Formula; Symmetry; Case; lab value; Functional; Remark; Volume per atom [Å3/atom]
MoO₆W; P4mm, No. 99; (001)-plane biaxial strain: -2%; -; DFT-r2SCAN; -; 13.9
Cs2ZnSi; Cmcm; -1% biaxial strain in the (001) plane; -; BEEF-vdW; -; 40.0
Pb₅Se₄Te; R3m, No. 160; -; -; PET-MAD-S 1.6 (machine-learned potential); -; 40.4
MgCdZn3Se5; Imm2; -; -; DFT-PBEsol; -; 24.2
CdMgSe₆Zn₄; P3m1, No. 156; -; -; DFT-HSE06; -; 24.6
Bi₂S₂Sb; C2/m, No. 12; -; -; LAK; -; 31.5
Hf3Nb3Ru4Ir2; P4/mmm; -; -; DFT-HSE06; -; 16.4
Al₂CuIr; Cmme, No. 67; -0.8% axial strain in the [010] direction; -; DFT-r2SCAN; -; 13.2
Br₄I₂Sn₃; P-3m1, No. 164; (0001)-plane biaxial strain: -2%; -; rev-vdW-DF2; -; 35.7
Ag₂AlCuSe₄; I-4, No. 82; +2.4% axial strain in the [001] direction; -; DFT-PBEsol; -; 23.2
DyLi2Pb; Fm-3m; -; -; DFT-PBEsol; doubtful; 20.3
BrCsI₂Pb; Pmmm, No. 47; -; BrCsI2Pb (P21/m): volume = 48.16 Å³/atom (295 K, diffraction); DFT-PBEsol; -; 43.7
N₂NbRuZr; R3m, No. 160; -2% axial strain in the [0001] direction; -; DFT-PBEsol; -; 12.0
HfN₅Ti₂W₂; R3m, No. 160; -; -; DFT-PBEsol; -; 10.0
L12 FePd₃; -; AFM, alternating (111) planes; -; DFT-r2SCAN; -; 14.5
Ti5WMn4; P4/mmm; at 16 GPa; -; DFT-PBEsol; -; 12.4